Computed values

In experiments on MgO (Fm-3m), the volume is 9.34 Å³/atom (296 K, diffraction). According to DFT-PBE, MgO (space group P42/mnm) has a cell volume per atom of 12.7 Å3/atom.